DFT results

Formula, Space group, Case, Method, Remark, Result, experiment
TaNb2CN2, P-6m2, -, PET-MAD-S 1.6 (machine-learned potential), without LO-TO splitting, highest phonon wavenumber at q = 0 (without LO–TO splitting) 725 1/cm, -
alpha-quartz SiO2, P3221, +1.2% uniaxial strain along [0001], PBEsol, without LO-TO splitting, highest phonon wavenumber at q = 0 (without LO–TO splitting) 1143 1/cm, "unstrained SiO2 (P3221): highest zone-centre phonon 1157 cm⁻¹ (1.5 K, infrared reflectivity fit)"
rock salt PbSe, Fm-3m, -, GFN1-xTB (tight binding), -, GH 48.16 GPa; E_VRH 123.9 GPa; elastic stiffness constant C11 288.3 GPa; elastic stiffness constant C12 1.05 GPa; elastic stiffness constant C44 18.19 GPa; Poisson's ratio (Voigt–Reuss–Hill average) 0.287, "shear modulus 25.3 GPa (rock salt, ultrasonic sound velocity), Young's modulus 66.9 GPa (clausthalite), C11 117.8 GPa (cubic, single crystal, 298 K), C12 19.7 GPa (rock salt, 77.4 K), C44 15.91 GPa (298 K), Poisson's ratio 0.291 (isotropic average of measured elastic constants)"
orthorhombic CeNO4, Cmcm, uniaxially strained by -1.5% along [100], MACE-MPA-0 (machine-learned potential), -, strain energy per atom 0.467 meV atom⁻¹; applied uniaxial stress (σ > 0 for tension) -0.639 GPa, -
cubic In2MnRh, Fm-3m, under 3 GPa, LDA, -, N(E) within ~0.2 eV of EF 1.021 states/eV per atom; mean Fermi velocity ⟨vF⟩ 2.968 10⁵ m/s; spin polarization around the Fermi energy -51.14 %; maximum local spin moment 3.251 μB, -
tetragonal Li5O9P2V, I4/mcm, -, PBE, -, computed band gap 0.00 eV, -
BaSrMn2O6, P-6m2, -1.2% uniaxial strain along [1-100], r2SCAN, not the ground state, mean atomic volume 13.1 Å³/atom, -
rhombohedral ordered Y3Sc0.5In0.5N4, R-3m, -, PET-OMAD-S (machine-learned potential), -, ΔEf -1.64 eV per atom, -